DFT results

Q: What does rVV10 give for a 2D form of Ag2RuBr6 (space group R-3, no. 148) (2 layers)?
A: The largest spin moment on one atom is 1.082 μB.

Task: estimate the PBEsol+U result for CsVI3(10-10) (space group P6_3/mmc, no. 194) (20.7 Å film) (remark: not the ground state).
Answer: largest spin moment on one atom 2.718 μB

Q: What does vdW-DF2 give for neutral V_Ba (site 1 of 2) in Ba3Ti2MnO9 (space group P-3m1, no. 164) (45-atom cell)?
A: The largest spin moment on one atom is 2.219 μB.

Q: What does r2SCAN give for Ti4RhCo (space group P4/mmm, no. 123) (remark: doubtful)?
A: The largest spin moment on one atom is 1.226 μB.

Q: What does HISS give for a slab cut parallel to the (11-20) plane of BaMoF6 (about 11 Å thick (on the ordered crystal's own axes), with Cl for the outermost F)?
A: The largest spin moment on one atom is 1.310 μB.

Task: estimate the WC result for FeBi2F8(1 0 0) (space group C2/m, no. 12) (9.3 Å film).
Answer: largest spin moment on one atom 3.501 μB

Q: What does r2SCAN+rVV10 give for cobalt tellurite (space group Pnma, no. 62) (remark: not the ground state)?
A: The largest spin moment on one atom is 2.645 μB.

Q: What does r2SCAN give for a neutral Sc vacancy in InScN2 (space group Pmc21) (32-atom cell) (remark: doubtful: two programs disagree under PBEsol)?
A: The largest spin moment on one atom is 0.579 μB.

Task: estimate the LDA result for Cr2Ag2SbS6(0 1 0) (space group C2/m, no. 12) (10.7 Å film).
Answer: largest spin moment on one atom 3.004 μB

Task: estimate the HSE06 result for a 2D form of TlCrO2Cl2 (space group Pmm2, no. 25) (1 layer).
Answer: largest spin moment on one atom 2.927 μB

Q: What does LAK give for Mn4SnO8 (space group C2/m, no. 12) (remark: not the ground state)?
A: The largest spin moment on one atom is 3.777 μB.

Q: What does HISS give for VMo2NbSe8 (space group P-6m2, no. 187)?
A: The largest spin moment on one atom is 1.335 μB.

Task: estimate the SCAN0 result for neutral V_P (site 7 of 7) in In5GaAlP7 (space group R3m, no. 160) (42-atom cell).
Answer: largest spin moment on one atom 0.140 μB

Q: What does PBEsol+D3(BJ) give for Si_P in H6PNO4 (space group I-42d, no. 122) (1 in 4) (remark: doubtful: the cell's symmetry or starting geometry may have kept it from a lower structure)?
A: The largest spin moment on one atom is 0.094 μB.

Task: estimate the WC result for neutral V_Al (next to 4 As) in InAlPAs (space group Pmm2, no. 25) (32-atom cell).
Answer: largest spin moment on one atom 0.268 μB

Task: estimate the HSE06 result for Tl2RuCl2Br4(1 1 0) (space group C2/m, no. 12) (5.7 Å film).
Answer: largest spin moment on one atom 1.523 μB

Q: What does PBEsol give for YFe2O6 (space group P-31m, no. 162)?
A: The largest spin moment on one atom is 1.925 μB.

Task: estimate the PBEsol result for TiRuFeGe(1 1 0) (space group F-43m, no. 216) (4.2 Å film).
Answer: largest spin moment on one atom 1.262 μB

Task: estimate the rVV10+SOC result for a 2D form of MnCoTe2 (space group P-4m2, no. 115) (1 layer) (remark: doubtful: the cells may be in different spin or electronic states, so their differences needn't come from the stated change).
Answer: largest spin moment on one atom 2.727 μB

Q: What does AM05 give for K3NiO2 (space group P4_2/mnm, no. 136)?
A: The largest spin moment on one atom is 0.739 μB.

Task: estimate the optB88-vdW result for the (100) surface of KFeAgF6 (space group C2) (5.9 Å film).
Answer: largest spin moment on one atom 3.984 μB

Task: estimate the MS1 result for Fe4Pd2Pt3 (space group Fmm2) (remark: doubtful: the cells may differ in a second way, such as a distortion that only some of them made, so their differences needn't come from the stated change).
Answer: largest spin moment on one atom 3.204 μB

Task: estimate the PBEsol result for neutral V_Ca in potassium calcium chloride (space group Cmcm, no. 63) (30-atom cell) (remark: doubtful: the cell, or its vacuum, may be too small for this result).
Answer: largest spin moment on one atom 0.422 μB

Measurements on CsMnF4 (P4/n) find an ordered moment of 4 μB (for Mn, 2.2 K, neutron powder diffraction).
Q: What does r2SCAN give for CsMnF4 (space group P4/n, no. 85)?
A: The largest spin moment on one atom is 3.434 μB.

Task: estimate the PBEsol result for Ru_Pd in L12 FePd3 (1 in 24).
Answer: largest spin moment on one atom 3.307 μB

Task: estimate the HSE06 result for N_O (next to 2 Cu and 2 Mg) in MgCu2O4 (space group Imma, no. 74) (6.25% N).
Answer: largest spin moment on one atom 1.008 μB

Q: What does PBEsol+SOC give for copper metasilicate (space group Pmma, no. 51) (remark: not the ground state)?
A: The largest spin moment on one atom is 0.635 μB and the largest orbital moment on one atom, in size is 0.078 μB.

Task: estimate the HSE06 result for NaNpCO5 (space group Pmn21).
Answer: largest spin moment on one atom 1.561 μB

Q: What does vdW-DF-cx give for nickel phosphorus triselenide (space group C2/m, no. 12) (remark: not the ground state; doubtful: the moment doesn't fit the electron count, so bands are partly filled on this k-mesh)?
A: The largest spin moment on one atom is 1.035 μB.

Q: What does PBEsol give for Rb2LiTiCl6(10-10) (space group P-3m1, no. 164) (18.1 Å film)?
A: The largest spin moment on one atom is 0.831 μB.

Task: estimate the r2SCAN+rVV10 result for K2MnHgCl6 (space group P-1) (remark: not the ground state).
Answer: largest spin moment on one atom 4.523 μB

Experimentally, KFeSe2 (C2/c) has an ordered moment of 3 μB (for Fe, moment perpendicular to chain).
Task: estimate the LDA result for KFeSe2 (space group C2/c, no. 15).
Answer: largest spin moment on one atom 3.151 μB